{"compound": "TaRe3", "space_group": "P4/nmm", "method": "SevenNet-0 (machine-learned potential)", "volume [Å³/atom]": 16}
{"compound": "SiSeSF5", "space_group": "Cm", "method": "HSE06+D3(BJ)", "formation energy [eV/atom]": -2.2}
{"compound": "Sc2InO", "space_group": "R-3m", "method": "HISS", "theoretical band gap [eV]": 0.0}
{"compound": "B2 KH", "system": "(001) in-plane biaxial strain of -2.4%", "method": "DFT (LDA)", "remark": "without LO-TO splitting", "highest zone-center phonon [cm-1]": 538}
{"compound": "VPd6In", "space_group": "P4/mmm", "method": "HISS", "density of states within about 0.2 eV of the Fermi level [states/eV per atom]": 0.425, "spin polarisation near the Fermi level [%]": -19.83, "largest spin moment on one atom [μB]": 2.361}
{"compound": "fluorite-type CoSi2", "space_group": "Fm-3m", "system": "+1% biaxial strain in the (001) plane", "method": "DFT (r2SCAN)", "resistivity from phonons at 300 K (in the basal plane) [μΩ cm]": 9.162, "resistivity from phonons at 300 K (along c) [μΩ cm]": 9.566, "electron-phonon coupling constant λ": 0.397, "electrons' mean free path at 300 K [nm]": 10.73, "measured": "unstrained CoSi2 (Fm-3m): resistivity 15 μΩ cm (single crystal, 298 K, high residual resistivity from defects)"}
{"compound": "ZnP2", "space_group": "I4122", "method": "SOGGA", "theoretical band gap [eV]": 0.8, "measured": "ZnP2 (P41212): band gap 2.14 eV (300 K, indirect absorption edge)"}
{"compound": "Sb2B3P4As", "space_group": "R3m", "system": "cell parameters taken from Al2B3P4As", "method": "r2SCAN+D3(BJ)", "theoretical band gap [eV]": 0.0}